With LDA (VWN), we obtain for V$_{5}$Mo (space group Cmmm, orthorhombic) a near-Fermi-level density of states (DOS, window half-width ≈ 0.2 eV) of 1.436 states/eV per atom.

With PBEsol, we obtain for AgZn2GaO4 (space group I-42m) a bulk elastic modulus of 134 GPa.

With vdW-DF-C09, we obtain for Ta3Sn (space group Cmcm) a cell volume per atom of 18.6 Å3/atom. In experiments on Ta3Sn (Pm-3n), the volume is 18.36 Å³/atom (diffraction).

Calculations on KRuF$_{6}$ (potassium hexafluororuthenate(V)) (space group P312, trigonal) with HSE06 yield a calculated bandgap energy of 3.83 eV.

With r2SCAN, we obtain for GaZn$_{2}$SbSO$_{5}$ (space group P1, triclinic) (remark: doubtful) a low-frequency dielectric constant of 16.6.

With PET-OMAD-S+D3(BJ) (machine-learned potential), we obtain for ordered Ba$_{0.75}$Ca$_{0.25}$S (space group P4/mmm, tetragonal) (remark: without LO-TO splitting) a top zone-centre optical mode of 290 cm⁻¹.

Calculations on ordered Mg$_{0.25}$Zn$_{0.75}$Se (space group R3m, rhombohedral) with r2SCAN yield a lowest optical phonon frequency at Γ (imaginary shown as negative) of 40.47 cm⁻¹.

Calculations on HfSnS$_{4}$ (space group C2/c, monoclinic) with r2SCAN+rVV10 yield a cell volume per atom of 23.0 Å3/atom.

With SevenNet-l3i5 (machine-learned potential), we obtain for Ta2MoCN2 (space group Ama2) a lowest optical phonon frequency at Γ (imaginary shown as negative) of 76.92 cm⁻¹.

Calculations on Cs$_{2}$HgCl (space group Cmcm, orthorhombic) with r2SCAN yield a lowest optical phonon frequency at Γ (imaginary shown as negative) of 15.10 cm⁻¹.

With r2SCAN, we obtain for Cu$_{3}$Al (space group I4/mmm, tetragonal) a room-temperature resistivity of 4.5 uOhm cm.

Calculations on PtIr2CuAl4 (space group P4mm) with vdW-DF-C09 yield a calculated bandgap energy of 0.00 eV.